{"compound": "ScInS2", "space_group": "R3m, #160", "method": "PET-OMAD-S (machine-learned potential)", "E_f [eV atom⁻¹]": -1.35}
{"compound": "Y2Ir2Cu", "space_group": "Immm, #71", "method": "r2SCAN meta-GGA", "remark": "without LO-TO splitting", "highest Γ-point phonon frequency [cm-1]": 207}
{"compound": "half-Heusler TiIrSb", "method": "DFT (PBEsol)", "static k value": 25.9}
{"compound": "Sr2CdO3", "space_group": "Imm2", "system": "+0.8% biaxial strain in the (001) plane", "method": "DFT (PBEsol)", "remark": "without LO-TO splitting", "highest Γ-point phonon frequency [cm-1]": 470}
{"compound": "TiW3B4", "space_group": "Pmm2", "method": "HSE06 hybrid DFT", "remark": "doubtful: it includes the strain energy of another functional's geometry", "E_f [eV atom⁻¹]": -0.63}
{"compound": "Ba2SrCaSe4", "space_group": "P2/m, #10", "method": "r2SCAN meta-GGA", "remark": "without LO-TO splitting", "highest Γ-point phonon frequency [cm-1]": 184}
{"compound": "Ga2AlB2As5", "space_group": "R3m, #160", "method": "PET-OMat-S (machine-learned potential)", "frequency of the lowest Γ-point optical mode (negative values denote imaginary frequencies) [cm-1]": 48.08}
{"compound": "Y2PtZn", "space_group": "P4/mmm, #123", "method": "r2SCAN meta-GGA", "average volume per atom [Å³/atom]": 21.8}
{"compound": "BaAgCuAs2", "space_group": "I-4m2, #119", "method": "OFR2", "average volume per atom [Å³/atom]": 21.4}
{"compound": "Cs2CdO2", "space_group": "I4/mmm, #139", "method": "PBEsol+D3", "E_f [eV atom⁻¹]": -1.31}
{"compound": "Zn2Hg2SeTe3", "space_group": "P3m1", "system": "-1.6% biaxial strain in the (10-10) plane", "method": "r2SCAN meta-GGA", "frequency of the lowest Γ-point optical mode (negative values denote imaginary frequencies) [cm-1]": 17.07}
{"compound": "La2GaTe", "space_group": "P4/mmm, #123", "method": "DFT (PBEsol)", "direction-averaged ρλ [10⁻¹⁶ Ω m²]": 20.45, "product of resistivity and electron mean free path in the ab plane [10⁻¹⁶ Ω m²]": 22.17, "ρλ along the c-axis [10⁻¹⁶ Ω m²]": 17.70, "ν_VRH": 0.362}
{"compound": "Li2GeO3", "space_group": "P2_12_12_1, #19", "method": "r2SCAN meta-GGA", "Γ-point frequency of the computational cell's topmost phonon branch [cm-1]": 863.5}
{"compound": "NbPd2Al3", "space_group": "P4/mmm, #123", "method": "DFT (PBEsol)", "average volume per atom [Å³/atom]": 14.8}
{"compound": "Ba2SrW2O9", "space_group": "R-3m, #166", "system": "+1.12% shear strain between [1-100] and [0001]", "method": "r2SCAN meta-GGA", "remark": "without LO-TO splitting", "highest Γ-point phonon frequency [cm-1]": 885}
{"compound": "PbCd3Se3Te", "space_group": "Pmm2", "system": "-3% biaxial strain in the (010) plane", "method": "optPBE-vdW", "energy relative to the unstrained structure [meV/atom]": 7.699, "mean in-plane stress (negative in compression) [GPa]": -1.076}
{"compound": "Ni4MnCu3", "space_group": "Fmm2", "method": "r2SCAN meta-GGA", "average distance d_avg from Mn to the 12 nearest atoms [Å]": 2.532}
{"compound": "MgCd4SeS4", "space_group": "I-4", "method": "DFT (PBEsol)", "elastic tensor component C33 [GPa]": 70.99, "elastic tensor component C44 [GPa]": 25.33, "Γ-point frequency of the computational cell's topmost phonon branch [cm-1]": 333.7, "mixing energy relative to MgCd4S5 and MgCd4Se5 in the I-4 structure [meV/atom]": -2.332, "ν_VRH": 0.366, "polycrystalline longitudinal elastic wave velocity v_l [km/s]": 4.225}
{"compound": "Mg2BeZnS4", "space_group": "R3m, #160", "method": "PET-OMat-S (machine-learned potential)", "E_f [eV atom⁻¹]": -1.11}
{"compound": "PoGa2S4", "space_group": "I4/m, #87", "system": "+2.4% biaxial strain in the (001) plane", "method": "DFT (PBEsol)", "frequency of the lowest Γ-point optical mode (negative values denote imaginary frequencies) [cm-1]": 90.85, "direction-averaged optical dielectric constant": 7.453, "orientationally averaged refractive index in the long-wavelength limit": 2.730, "double refraction (n_e − n_o)": -0.381}
{"compound": "Ag2SrSnCl6", "space_group": "R3, #146", "method": "HSE06 hybrid DFT", "remark": "without LO-TO splitting", "highest Γ-point phonon frequency [cm-1]": 219}
{"compound": "Ga2Al3O8", "space_group": "C2/m, #12", "system": "+2% biaxial strain in the (010) plane", "method": "DFT (PBEsol)", "remark": "without LO-TO splitting", "highest Γ-point phonon frequency [cm-1]": 731}
{"compound": "CrRh3", "space_group": "Pm-3m, #221", "method": "r2SCAN meta-GGA", "remark": "without LO-TO splitting", "highest Γ-point phonon frequency [cm-1]": 228}
{"compound": "MgZn3Te4", "space_group": "Pmm2", "method": "HSE06 hybrid DFT", "computed E_g [eV]": 2.38, "observed": "MgZn3Te4 (alloy, F-43m): band gap = 2.4 eV (UV-vis-NIR transmittance)"}
{"compound": "ZrVB4", "space_group": "P6/mmm", "system": "1 + 1 superlattice", "method": "HISS", "computed E_g [eV]": 0.00}
{"compound": "Sn2PbSi5", "space_group": "P-42m", "system": "-2.25% uniaxial strain along [001]", "method": "DFT (PBEsol)", "frequency of the lowest Γ-point optical mode (negative values denote imaginary frequencies) [cm-1]": 49.55}
{"compound": "YHfGa6", "space_group": "P4/mmm, #123", "method": "r2SCAN meta-GGA", "average volume per atom [Å³/atom]": 17.9}
{"compound": "HfPtSSe3", "space_group": "Pm, #6", "method": "r2SCAN+D3(BJ)", "frequency of the lowest Γ-point optical mode (negative values denote imaginary frequencies) [cm-1]": 66.75}
{"compound": "Na3CuAgAuC6", "space_group": "Cm, #8", "method": "optB88-vdW", "computed E_g [eV]": 1.12}
{"compound": "Sr2HfS4", "space_group": "Pbam, #55", "method": "DFT-LDA", "harmonic mean of the directional hole effective masses [m0]": 0.584}
{"compound": "Bi2Pt", "space_group": "Fm-3m, #225", "method": "DFT-LDA", "average volume per atom [Å³/atom]": 25.1, "observed": "Bi2Pt (Pa-3): volume = 25.08 Å³/atom (diffraction)"}
{"compound": "ZrGe2O6", "space_group": "P-31m", "method": "WC", "computed smallest valence-to-conduction band gap at the same k-point [eV]": 3.692}